Simulation summary

crystal, symmetry, theory, result, lab value
2H-MoTe2, P63/mmc, vdW-DF3-opt2, net spin moment 0.00 μB per atom, -
HfB2O5, "P21/c, no. 14", r²SCAN, volumetric mass density 6.85 g/cm3; decomposition energy ΔE_d (compound minus competing phases) -24 meV/atom; crystal binding energy relative to isolated atoms 7.16 eV atom⁻¹, -
Bi4S, "R-3m, no. 166", r²SCAN, volume 30.1 Å3/atom, -
MgGaSiAs3, "Cc, no. 9", r2SCAN+rVV10, volume 23.1 Å3/atom, -
PdAgAu2, "P4/mmm, no. 123", r²SCAN, volumetric mass density 15.07 g/cm3; decomposition energy ΔE_d (compound minus competing phases) -4 meV/atom; crystal binding energy relative to isolated atoms 3.55 eV atom⁻¹; density of states at the Fermi energy 0.28 per eV per atom, -
brannerite-type MgV2O6, C2/m, r²SCAN, ΔH_f -2.66 eV atom⁻¹, formation enthalpy = -2208.3 kJ/mol (298 K)
Nb2Ge, "I4/mcm, no. 140", r²SCAN, "Allen-Dynes logarithmic average frequency ω_ln calculated with the r2SCAN functional 16.5 meV; λ_L (clean limit, r2SCAN) 78 nm; clean-limit coherence length (r2SCAN) 49 nm; superconducting gap variation over the Fermi surface (r2SCAN) 78 %; twice the first moment of the Eliashberg function α²F(ω) in r2SCAN 251 meV²", -
(NO2)NbF6(100), "Cmmm, no. 65", r2SCAN+rVV10, surface energy γ 0.16 J/m², -
LaIrC2, P41, r2SCAN+rVV10, ΔH_f -0.42 eV atom⁻¹, -
MgBe13Te14, P3, r²SCAN, incompressibility 57 GPa, -
Sc4Ru2ZnAl, "P4/mmm, no. 123", r²SCAN, calculated band gap 0.00 eV, -
K8TaMo7O24, "P4/mmm, no. 123", r²SCAN, shear modulus G 130 GPa; Young's modulus of elasticity 323 GPa, -
Ba4Al7Ge16, P-43n, r²SCAN, ΔH_f -0.36 eV atom⁻¹, -
ZrNb8, "P-31m, no. 162", r²SCAN, incompressibility 159 GPa, -
ε-FeSi-type NiSi, -, r²SCAN, volume 11.1 Å3/atom, NiSi (Pnma): volume = 12.09 Å³/atom (diffraction)
MgHf2N3, "P63/mmc, no. 194", r²SCAN, shear modulus G 138 GPa; Young's modulus of elasticity 341 GPa, -